First-principles data

Within DFT-PBEsol, cubic K2TeCl6 is found to have a mass per unit volume of 2.716 g/cm³, a mean NN distance of 2.769 Å, a lattice parameter a of 10.08 Å and an average distance from the K site to its 12 nearest neighbors of 3.563 Å. Experiment gives it a = 10.16 Å (K2PtCl6 type (J1_1)). Experiment gives K2TeCl6 (phase not stated) a density of 2.645 g/cm³.

the scandium indium aluminum nitride Sc2In2AlN5 [#12] (under uniaxial strain of -0.75% in the [010] direction) was studied in DFT (r2SCAN), where its electron effective mass equals 0.54 m₀.

Within PET-OMAD-S (machine-learned potential), the indium gallium aluminum phosphide In2Ga5AlP8 [#156] is found to have a c44 of 32.31 GPa.

Within rev-vdW-DF2, beta-SnS [#63] is found to have an atomic volume of 24 A^3/atom. As measured, SnS (Pnma) has a volume of 24.31 Å³/atom (diffraction).

HfAl2 intermetallic [#227] was studied in DFT (r2SCAN), where its K_0 equals 129 GPa.

YZn2 intermetallic [#227] (at the lattice parameters of HfZn2) was studied in MACE-MPA-0 (machine-learned potential), where its K_0 equals 161 GPa.

Within PBE+D3(BJ), the titanium sulfide TiS2 [#164] (+1.5% (0001) biaxial strain) is found to have an atomic volume of 18 A^3/atom. Experiment gives unstrained TiS2 (P-3m1) a volume of 19.14 Å³/atom (diffraction).

Ta2NbCo9 intermetallic [#164] (at 7.5 gigapascals) was studied in DFT (r2SCAN), where its atomic volume equals 11 A^3/atom.

the sodium vanadium niobium oxide Na2VNbO6 [#225] was studied in DFT (r2SCAN), where its mass per unit volume equals 4.224 g/cm³, its mean NN distance equals 2.042 Å, its lattice parameter a equals 7.660 Å and its average distance from the Na site to its 12 nearest neighbors equals 2.709 Å.

the scandium gallium nitride Sc5GaN6 [#123] (at the lattice parameters of Sc5InN6) was studied in DFT-PBEsol, where its mean NN distance equals 2.220 Å and its average distance from the Ga site to its 6 nearest neighbors equals 2.233 Å.

the rubidium lithium iron oxide Rb2Li3FeO4 [#72] was studied in PBE+U, where its lattice parameter a equals 4.989 Å, its lattice parameter b equals 9.906 Å and its c-axis lattice parameter equals 11.59 Å.

Within DFT (LDA), Li2Cl3 [R-3c] is found to have a ΔH_f of -1.5 eV per atom.

Mo2SSe2Te [P3m1] (+4.5% shear strain between [11-20] and [0001]) was studied in MS2, where its computed direct gap E_g,dir equals 0.753 eV.

Within DFT (r2SCAN), a 2D form of In6Te3Se2S is found to have an EA of 4.2 eV.

the thallium aluminum telluride TlAlTe2 [#140] was studied in DFT (r2SCAN), where its computed direct gap E_g,dir equals 0.975 eV.

Within DFT-PBE, K2Ge2PSb [#156] is found to have a K_0 of 29 GPa.

the nickel gallium carbide Ni9Ga3C [#123] (+1.5% (001) biaxial strain) was studied in PET-OMat-S (machine-learned potential), where its energy difference ΔE with respect to the unstrained lattice equals 3.274 meV per atom and its mean biaxial stress (tension positive) equals 3.063 GPa.

Within MACE-MPA-0 (machine-learned potential), Cu2P2Se7 [#12] is found to have an atomic volume of 25 A^3/atom.

Within RPBE, VP2O7 [P21/c] is found to have a magnetic moment per atom of 0.1 μB/atom.

alpha-Sn [#227] (at 1.5 gigapascals) was studied in DFT-PBE, where its density of states within about 0.2 eV of the Fermi energy equals 0.036 states/eV per atom.

Within PET-MAD-S 1.6 (machine-learned potential), SnSi5C6 [#156] (+0.75% (10-10) biaxial strain) is found to have an energy difference ΔE with respect to the unstrained lattice of 1.861 meV per atom and a mean biaxial stress (tension positive) of 3.490 GPa.

Li2TiF6 [P42/mnm] (-3% biaxial strain in the (001) plane) was studied in DFT-PBEsol, where its (001) out-of-plane strain equals 1.804 %.

Within hybrid DFT (HSE06), MoWSe3Te [#156] is found to have a computed direct gap E_g,dir of 1.750 eV.

HfO2 [Pca21] (-1.5% biaxial strain in the (001) plane) was studied in CHGNet 0.3.0 (machine-learned potential), where its energy difference ΔE with respect to the unstrained lattice equals 5.551 meV per atom and its mean biaxial stress (tension positive) equals -5.623 GPa.